Simulation summary

crystal & symmetry & system & theory & result & measured \\
\hline
AuSn2 & Fm-3m & - & PBE+D3 & theoretical band gap 0.00 eV & AuSn2 (Pbca): band gap 0 eV (a metal, no gap) \\
SnWS3Se & P3m1 & -1% biaxial strain in the (0001) plane & r²SCAN+D3(BJ) & lattice constant a 3.368 Å; lattice constant c 12.45 Å; density 6.483 g/cm³; mean distance to the nearest neighbour 2.508 Å; shortest distance from Sn to its first shell of neighbours 2.533 Å; longest distance from Sn to its first shell of neighbours 2.538 Å & - \\
ZnMgO$_{2}$ & Pmn2$_{1}$ & -2.4% uniaxial strain along [001] & r²SCAN+rVV10 & theoretical smallest direct gap 2.229 eV & ZnMgO2 (alloy, P63mc): band gap 4.5 eV (film) \\
CsRbCl2 & P-3m1 & +3% biaxial strain in the (0001) plane & vdW-DF-cx & theoretical band gap 5.05 eV & - \\
MoW$_{3}$O$_{12}$ & P4 & - & PBE0@PBE & theoretical band gap 3.03 eV & - \\
MgGeO$_{2}$ & P4mm & - & rev-vdW-DF2 & mean electron effective mass 0.73 m_e & - \\
HgPbSTe & R3m & - & HSE & theoretical band gap 0.32 eV & - \\
NbCrLiO$_{4}$ & Imma & - & revPBE & net magnetic moment 0.37 μB/atom & - \\